{"compound": "Ruddlesden–Popper Cs₂PbBr₄", "method": "DD-r²SCANH with spin-orbit coupling", "bandgap difference (lowest direct − fundamental, DD-r2SCANH) [eV]": 0.00}
{"compound": "rubidium ozonide (RbO₃)", "space_group": "#4", "method": "r2SCAN", "mass density [g/cm^3]": 3.15, "ΔE vs. competing phases [meV per atom]": 45, "cohesive energy [eV atom⁻¹]": 2.98}
{"compound": "KSeO₃", "space_group": "#11", "method": "HSE06", "calculated electronic band gap [eV]": 5.17}
{"compound": "TiSn(BO₃)₂", "space_group": "#148", "method": "HSE06", "calculated Eg^dir [eV]": 3.23}
{"compound": "VRuAs", "space_group": "#62", "system": "double counting: fixed, kelvin: 600", "method": "PBEsol+DMFT at 600 K with a fixed double counting", "spectral weight on magnetic ions normalised to the total at the poorer edge of the DMFT energy gap, assigned 0 if there is no gap or a broad band sets it [%]": 0.0}
{"compound": "Ce₂ZnAs₄", "space_group": "#115", "method": "PBE", "magnetic moment per atom [μ_B/atom]": 0.00}
{"compound": "spinel Lu₂MgSe₄", "method": "an optimally tuned hybrid (PBE-based)", "tuned fraction of short-range exact exchange [%]": 37.6, "position variance ⟨r²⟩ − ⟨r⟩² of the tuning Wannier function [Å²]": 2.46}
{"compound": "Sr₂CoO₃Cl", "space_group": "#11", "experimental value": "Sr2CoO3Cl (P4/nmm): volume 15.22 Å³/atom (diffraction)", "method": "r²SCAN+U+rVV10", "mean atomic volume [A^3/atom]": 15.4}
{"compound": "SmCuTeSe", "space_group": "#14", "method": "PBE", "mean atomic volume [A^3/atom]": 24.0}
{"compound": "RbLu₂TaO₆", "space_group": "#4", "method": "r²SCAN+rVV10", "mean atomic volume [A^3/atom]": 13.2}
{"compound": "Gd3InO6", "space_group": "C2/m", "method": "r2SCAN", "mean atomic volume [A^3/atom]": 14.0}
{"compound": "Ba₈Mn₁₃Pd₃O₄₀", "space_group": "#10", "system": "gap: HSE06, wavelength: 589, thickness: 500", "method": "r²SCAN+U with independent particles and HSE06's gap, where absorption reaches 1 per μm", "remark": "0.63 eV above the gap", "threshold energy hν for an absorption coefficient of 1 per micron [eV]": 3.19}
{"compound": "NaMnAs", "space_group": "#129", "experimental value": "density 4.09 g/cm³ (Cu2Sb type, measured density)", "method": "r²SCANh", "calculated Eg^dir [eV]": 1.93, "mass density [g/cm^3]": 4.04}
{"compound": "GdF3", "space_group": "Pnma", "method": "r2SCAN", "shear modulus μ [GPa]": 55, "Young's modulus (Y) [GPa]": 143}
{"compound": "FeNiAs", "space_group": "#129", "method": "r2SCAN", "mean atomic volume [A^3/atom]": 12.9}
{"compound": "Pd₂HgSb₂", "space_group": "#11", "method": "r²SCAN+rVV10", "enthalpy of formation [eV atom⁻¹]": -0.32}
{"compound": "yttrium(III) telluride (Y₂Te₃)", "space_group": "#12", "method": "r²SCAN+rVV10", "mean atomic volume [A^3/atom]": 34.9}
{"compound": "Li₃ZnInGe₂", "space_group": "#160", "method": "HSE06 with spin-orbit coupling", "Eg,dir − Eg (HSE06+SOC) [eV]": 0.18, "SOC-induced band gap narrowing (HSE06) [eV]": 0.08}
{"compound": "RaWO₄", "space_group": "#125", "system": "without spin polarization", "method": "r2SCAN", "mass density [g/cm^3]": 7.28, "cohesive energy [eV atom⁻¹]": 6.25}
{"compound": "ordered CsI₀.₂₅Cl₀.₇₅", "space_group": "#123", "method": "r²SCAN+rVV10", "enthalpy of formation [eV atom⁻¹]": -2.19}
{"compound": "Y2MgSe4", "space_group": "Fd-3m", "method": "a Pourbaix diagram (r²SCAN+rVV10, with tabulated energies of ions and oxides)", "maximum percentage of non-O, non-H atoms lost to dissolution or gas evolution at pH 1 from −0.7 to 0.7 V [%]": 100, "volume ratio of oxygen-containing solid products to the parent phase at its least stable potential between −0.7 and 0.7 V at pH 1": 0.0, "maximum Pourbaix decomposition energy at pH 1 from −0.7 to 0.7 V [eV atom⁻¹]": 1.76}
{"compound": "Rh₂TaSbO₈", "space_group": "#44", "method": "r2SCAN", "magnetic moment per atom [μ_B/atom]": 0.00}
{"compound": "manganese selenide (MnSe)", "space_group": "#215", "experimental value": "MnSe (P63mc): volume 24.70 Å³/atom (diffraction)", "method": "r²SCAN+rVV10", "mean atomic volume [A^3/atom]": 25.3}
{"compound": "Mn₃F₈", "space_group": "#2", "method": "r²SCAN+U", "mass density [g/cm^3]": 3.80, "ΔE vs. competing phases [meV per atom]": 34}